DFT results

[PBE+D3] BiSbSTe2 (space group R3m), P substituting for Te (next to 3 Bi and 3 S), under +1% of biaxial strain in the (0001) plane, 1 in 14: calculated largest E_g near the Fermi energy = 0.383 eV, calculated E_LUMO − E_HOMO = 0.000 eV
[MACE-MPA-0+D3(BJ) (machine-learned potential)] MgHgSeTe (space group R3m, rhombohedral), neutral H_i, 28-atom cell, from the pure elements: formation energy = 0.84 eV
[GGA-PBEsol] Hg2P3Cl (space group C2/c, monoclinic), (001) surface plane, 7.5 Å film (remark: doubtful: the gap is so narrow that the bands may be crossed or inverted): calculated energy gap = 0.06 eV
[GGA-PBEsol] PtSn4 (space group Ccce, orthorhombic), (001) surface plane, 6.4 Å film: vacuum work function = 4.18 eV; vs lab value: PtSn4 (orthorhombic PtSn4, Ccce): work function 4.7 eV (film, (010) face, photoemission secondary electron cut-off)
[GGA-PBEsol] B1 hafnium(IV) carbide, (001) surface plane, 4.6 Å film: average distance from each atom to its closest neighbor = 2.195 angstrom, film thickness t from the outermost nuclear positions = 2.223 angstrom, smallest interatomic separation = 2.195 angstrom
[GGA-PBE] Ni2GeSi (space group Pmc21), Co substituting for Si, 25% Co: a = 3.267 angstrom, lattice constant b = 5.873 angstrom, c-axis length = 5.394 angstrom, doped-site bond distance d_avg, averaged over the 8 nearest neighbours = 2.560 angstrom, ΔV_atom/V_atom = -0.293 %
[optB88-vdW] orthorhombic palladium monogermanide, (010) surface plane, 7.1 Å film: vacuum work function = 4.56 eV
[TPSS] strontium tin oxide (space group Imma, orthorhombic): calculated energy gap = 1.79 eV; vs lab value: SrSnO3 (orthorhombic perovskite, Pnma): band gap 4.27 eV (indirect)
[r²SCAN] HfTa2C3 (space group I4/mmm): D(E) averaged from about 0.4 eV below to about 0.4 eV above E_F = 0.277 states/eV per atom
[GGA-PBEsol] ordered W0.5Mo0.5N (space group Imm2, orthorhombic), (100) surface plane, 8.5 Å film: average distance from each atom to its closest neighbor = 2.106 angstrom, film thickness t from the outermost nuclear positions = 6.984 angstrom, smallest interatomic separation = 2.058 angstrom
[SevenNet-l3i5 (machine-learned potential)] molybdenum tetraphosphide (space group C2/c, monoclinic), (001) surface plane, 10.8 Å film: surface energy σ = 0.81 J/m^2
[GGA-PBEsol] CsNC (space group Amm2, orthorhombic), neutral C_N, 36-atom cell, from the pure elements: formation energy = 4.81 eV